First-principles data

According to HSE, a substitutional bromine impurity at the tellurium site in Ga$_2$MgTe$_4$ in I$\bar{4}$ (sublattice concentration 1/20) has a calculated largest energy gap near the Fermi level of 1.678 eV and a calculated highest occupied to lowest unoccupied eigenvalue gap of 0.000 eV.

At the r²SCAN level, the (101) facet of CrTi$_2$ in I4/mmm (thickness t = 5.8 Å) shows a surface energy of 2.47 J/m2.

At the HSE level, AuPd$_3$Lu in Cm shows a calculated energy band gap of 0.00 eV.

According to GGA-PBEsol, Ga$_2$B$_4$AsSb$_5$ in Pmm2 has a formation energy of 0.29 eV per atom.

At the PET-MAD-S 1.6 (machine-learned potential) level, CuAg$_2$ in P4/nmm shows an atomic volume of 15.4 Å³/atom.

At the AM05 level, a neutral oxygen vacancy (next to 2 Hf and 1 Ir) in hafnium tungsten iridium oxide (Hf2WIrO8) in Cmmm (supercell of 24 atoms) shows a net spin magnetisation per cell of 0.003 Bohr magnetons and a largest atomic spin magnetic moment of 0.002 Bohr magnetons.

At the DFT-LDA level, the (110) surface of Pd2AgGa in P4/mmm (4.1 Å film) (remark: doubtful: it includes the strain energy of another functional's geometry) shows a surface energy of 1.59 J/m2.

At the GGA-PBEsol level, the (11$\bar{2}$0) facet of La$_4$Te$_3$S in R$\bar{3}$m (thickness t = 4.4 Å) shows a workfunction of 2.85 eV.

At the r²SCAN level, a substitutional gallium impurity at the indium site in Al$_2$InAs$_3$ in Cc (sublattice concentration 1/8) shows a unit cell dimension a of 7.092 Å, a b of 12.31 Å, a cell parameter along the c axis of 7.090 Å, an average of the 4 shortest interatomic distances from the doping site of 2.484 Å and a relative variation of the volume per atom of -0.876 %.

According to EV93, LaYAgZn in P4mm has a calculated energy band gap of 0.00 eV.

According to EV93, a neutral Cu-on-Pt antisite (next to 11 Cu and 1 Pt) in Pt3Cu8 in C2/m (33-atom cell) has a DOS within ~0.4 eV of E$_F$ of 0.343 states/eV per atom.

According to WC, Ta2Al in I4/mcm has a DOS within ~0.2 eV of E$_F$ of 0.575 states/eV per atom.

According to r2SCAN+SOC, the (110) facet of NbTi in I4/mmm (thickness t = 14.7 Å) has a DOS within ~0.2 eV of E$_F$ of 1.522 states/eV per atom.

At the AM05 level, Ru$_3$Sr$_2$O$_8$ in C2/m (remark: doubtful: it includes the strain energy of another functional's geometry) shows a formation energy of -1.63 eV per atom.

According to MS-B86bl, a 2D form of PtSn$_2$S$_5$Se in Cm (layer count 1) (remark: doubtful) has a VBM depth below vacuum of 6.20 eV.

At the r²SCAN level, Al$_5$Co$_2$Ru$_3$ in P2/m shows a DOS within ~0.4 eV of E$_F$ of 0.616 states/eV per atom.

At the r²SCAN level, barium disulfide (BaS$_2$) in C2/c shows a unit cell dimension a of 9.350 Å, a b of 4.781 Å and a cell parameter along the c axis of 9.066 Å. In experiments on BaS2 (C2/c), a = 9.299, b = 4.736, c = 8.993 Å (diffraction, on the paper's own axes).

At the r²SCAN level, the (001) surface of BaCu2S2 in Pnma (10.2 Å film) shows an electron affinity of 1.86 eV.

At the PET-OMat-S (machine-learned potential) level, the (0001) facet of Al$_3$Ag$_2$ in R$\bar{3}$m (thickness t = 10.8 Å) shows a surface energy of 0.93 J/m2.

At the r²SCAN level, a neutral vacant calcium site in Ir$_2$CaSrSi$_2$ in P4mm (24 atoms/cell) shows a DOS within ~0.4 eV of E$_F$ of 0.454 states/eV per atom.

At the PET-OMAD-S (machine-learned potential) level, TaW5Au2 in P-4m2 shows a bulk modulus K of 261 GPa.

According to r2SCAN+D3(BJ)-ATM+SOC, a 2D form of W$_2$S$_3$Te in P2/m (3 ML) has a cleavage energy E$_{cl}$ of 0.35 J/m2.

According to MACE-MPA-0 (machine-learned potential), Cu substituting for Ni (next to 4 Fe, 5 Ni and 3 Pt) in Fe3Co2Pt3Ni4 in Pm (1 in 8) has a substitution energy of 0.19 eV.

At the GGA-PBEsol level, the (001) facet of NiLa$_2$S in Cmcm (thickness t = 6.2 Å) shows a workfunction of 2.88 eV.

At the GGA-PBEsol level, the (010) facet of UNa$_2$S$_3$ in C2/m (thickness t = 11.9 Å) shows a largest atomic spin magnetic moment of 1.889 Bohr magnetons.

At the PET-OMAD-S (machine-learned potential) level, Au$_6$PdMg in Fmmm shows an atomic volume of 16.5 Å³/atom.

According to HSE, the (10$\bar{1}$0) facet of Zn$_2$Ni$_2$Ge in P$\bar{3}$m1 (thickness t = 13.6 Å) has a workfunction of 4.35 eV.

At the MS1 level, a substitutional barium impurity at the yttrium site in ScYSb$_2$ in R$\bar{3}$m (sublattice concentration 1/7) shows a DOS within ~0.4 eV of E$_F$ of 0.188 states/eV per atom.

According to HLE17, a substitutional boron impurity at the carbon site (site 2 of 2) in PdKRbC$_2$ in P3m1 (sublattice concentration 1/12) (remark: doubtful) has a net spin magnetisation per cell of 1 Bohr magnetons and a largest atomic spin magnetic moment of 0.243 Bohr magnetons.

According to HSE, the (11$\bar{2}$0) facet of AlGaPdLa in R3m (thickness t = 4.2 Å) has a calculated energy band gap of 0.00 eV.

According to r²SCAN, CsGeSbBr6 in P312 has a c$_{33}$ of 12.10 GPa, a c$_{44}$ of 4.94 GPa, a Poisson's ratio (Hill) of 0.358, a v$_L$ (polycrystal) of 2.177 km/s, a polycrystalline transverse sound velocity of 1.023 km/s and a θ$_D$ from elastic constants of 99.00 K.

According to HISS, GaIn$_4$P$_4$As in Imm2 has a calculated minimum vertical band gap of 1.674 eV and a hole conductivity effective mass (directional harmonic mean) of 0.204 m_0.